Computed values

crystal	space group	expt.	method	result
chalcopyrite ZnSiP2	I-42d	-	OFR2	elastic constant C33 144 GPa; elastic constant C44 73.8 GPa; elastic constant C66 71.9 GPa
gamma-CuBr	#216	bulk modulus = 36.6 GPa (powder, high-pressure neutron diffraction)	vdW-DF2	bulk modulus 35 GPa